DFT results

sodium platinum silicide (Na3Pt10Si5) in #155 by HISS => electronic density of states near the Fermi level (within about 0.4 eV) 0.261 states/eV per atom
potassium gallium antimonide (KGaSb4) in #62 by r2SCAN => lattice parameter a 10.53 Å, lattice constant b 4.242 Å, lattice parameter c 17.97 Å [experiment: a = 10.347, b = 4.201, c = 17.807 Å (synchrotron powder XRD, on the paper's own axes)]
LaScAl2 intermetallic in #123, (110) facet, film 5.0 angstroms in thickness by HSE06 => work function φ 2.94 eV
ReMo3S6Se2 in #25 by r2SCAN => electronic density of states near the Fermi level (within about 0.4 eV) 0.264 states/eV per atom
RhPCl2, Si_P in a sheet, 1 out of 9 by r2SCAN => energy of substitution 1.06 eV
Zn3CdSe3Te in #160, Ag_Cd, 1 out of 4 by r²SCAN+D3(BJ) => calculated largest energy gap near the Fermi level 1.221 eV, calculated E_gap (HOMO-LUMO) 0.000 eV
PtNiCu3 in Imm2 by r²SCAN+rVV10 => formation energy per atom -0.03 eV atom⁻¹
CuAl5 intermetallic, (110)-cut slab, approximately 9 Å thick, {111} in cubic notation by LDA => work function φ 4.05 eV
niobium chromium telluride (NbCrTe5) in #11, (001) facet, film 20.1 angstroms in thickness by HISS => calculated E_gap 0.00 eV
magnesium gallium nitride (Mg6Ga2N) in #225 by PET-OMAD-S (machine-learned potential) => formation energy per atom -0.30 eV atom⁻¹
In2GaP3 in Pmm2, Ge substituting for P (site 4 of 4), 1 in 12 by PBEsol (remark: doubtful) => total magnetization of the cell 0.096 μB, largest single-site spin moment (m_max) 0.012 μB
Na2KAsS4 in #121, As_Na^{0}, 32-atom cell, chemical potentials of the pure elements by PBEsol => ΔE_f 3.27 eV
cobalt aluminum germanide (Co2Al2Ge) in #164, Ge_Al^{0}, 30-atom cell, chemical potentials of the pure elements by mBEEF (remark: doubtful: it includes the strain energy of another functional's geometry) => ΔE_f 0.30 eV
RbTe in Pbam, Ba substituting for Rb, 1 in 16 by r2SCAN => lattice parameter a 5.926 Å, lattice constant b 11.22 Å, lattice parameter c 4.828 Å, avg. dopant–NN distance (11 neighbors) 3.753 Å, volume change per atom -0.406 %
ZrFe2Zn20 intermetallic in #227 by SevenNet-0 (machine-learned potential) => formation energy per atom -0.13 eV atom⁻¹
r-Al2Ti, Co_Ti, 1 out of 8 by HSE06 (remark: doubtful) => energy of substitution 1.27 eV